At the evGW@r²SCAN level, C14H16Ag2N6O8 (P-1) (at a pressure of 4 GPa) shows a calculated energy band gap of 5.4 eV.

According to MACE-MPA-0 (machine-learned potential), Fe8GaP4 (I4/m) has a bulk modulus K of 133 GPa.

At the PBEsol+DMFT level, Ba2RuFeO6 (Fm-3m) (under uniaxial strain of -1.5% in the [111] direction) shows a calculated energy band gap of 0.8 eV.

At the DFT-PBEsol level, Ta2MoPd9 (P4/mmm) (biaxial ε∥ = +2.4%, (001) plane) (remark: doubtful) shows a net magnetization of 0.3 μB per atom.

According to DD-RSH-CAM, ZnO (F-43m) (+2.25% shear strain between [110] and [001]) has an extinction coefficient k at 589 nm of 0.000, a real refractive index (193 nm) of 1.879 and an extinction coefficient k at 193 nm of 0.426. In experiments on unstrained ZnO (wurtzite, P63mc), the refractive index is 2.029 (300 K, one of two principal indices).

According to DFT-r2SCAN, VAl2Fe (I-4m2) (remark: doubtful) has a net magnetization of 0.2 μB per atom.

According to PBEsol+SOC, Sc4Ge2N (I4/mmm) has a mean density of states in a window of roughly ±0.2 eV centred on EF of 0.861 states/eV per atom.

At the rVV10 level, ScSiTe3 (P-31m) shows a second-order elastic constant C13 of 12.76 GPa, a second-order elastic constant C33 of 33.50 GPa, a second-order elastic constant C44 of 10.34 GPa and a Poisson's ratio νH in the Hill approximation of 0.252.

According to MS-B86bl, Cd4La3YPd8 (R-3m) has a formation energy per atom of -0.7 eV per atom.

At the HSE12 level, LaCuZnGe2 (I-4m2) shows a calculated energy band gap of 0.0 eV.

At the DFT-HSE06 level, Sc4AsTeSeS (Imma) (Imma order with 100% unlike pairs) (remark: doubtful: it includes the strain energy of another functional's geometry) shows a formation energy per atom of -1.7 eV per atom.

According to GLLB-SC, InS (Pnnm) (under uniaxial strain of +1% in the [001] direction) has a CBM effective mass of 0.53 m_e. When unstrained InS (orthorhombic, Pnnm) is measured, the electron mass is 0.4 m_e.

At the GW (G0W0@HSE06) level, Cl (Cmce) (under uniaxial strain of +0.75% in the [100] direction) shows a calculated lowest direct bandgap of 7.008 eV.

According to MGGAC, CuAsS4 (C2/m) has a calculated energy band gap of 0.0 eV.

At the PET-OMAD-S (machine-learned potential) level, V3C (Cmcm) shows a formation energy per atom of -0.4 eV per atom.

According to DFT-HSE06, B5NPAs3 (Imm2) has a density of 4.683 g/cc, a mean NN distance of 1.928 Å, a lattice constant a of 3.193 Å, a b-axis length of 3.193 Å, a lattice constant c of 22.52 Å and a B-site bond distance averaged over the first neighbor shell of 1.944 Å.

At the DFT-PBEsol level, B2Al4As5P (P3m1) shows a second-order elastic constant C33 of 213.6 GPa, a second-order elastic constant C44 of 36.81 GPa, a Poisson's ratio νH in the Hill approximation of 0.262, an empirical Vickers hardness estimate of 7.244 GPa, a vL (polycrystal) of 6.239 km s⁻¹ and a polycrystalline shear wave velocity of 3.542 km s⁻¹.

According to GW (G0W0@r²SCAN), C10H16N2O8Pd (P1) (at 1.5 GPa) has a calculated lowest direct bandgap of 5.450 eV.

At the DFT-r2SCAN level, Y2O2Te (I4/mmm) shows a volume of 19 Å³/atom.

According to SCAN+rVV10, Ca2Cu2Cr2TeS5 (Pm) (remark: doubtful: it includes the strain energy of another functional's geometry) has a formation energy per atom of -1.2 eV per atom.

According to MACE-MPA-0 (machine-learned potential), cubic RbCdCl3 has a formation energy per atom of -1.6 eV per atom. When RbCdCl3 (Pnma) is measured, the formation enthalpy is -856.3 kJ/mol (by solution calorimetry).

At the AM05 level, RbNaZnTe2 (C2/c) shows a reciprocal of the direction-averaged inverse hole effective mass of 0.848 m_e.

At the MGGAC level, Ti4IrCo (P4/mmm) shows a mean density of states in a window of roughly ±0.2 eV centred on EF of 0.525 states/eV per atom and a spin polarization near the Fermi level of 5.35 %.

According to DFT-r2SCAN, ordered Ta0.5Nb0.5Pd3 (P21/m) (at a pressure of 2 GPa) has a mean density of states in a window of roughly ±0.4 eV centred on EF of 0.522 states/eV per atom.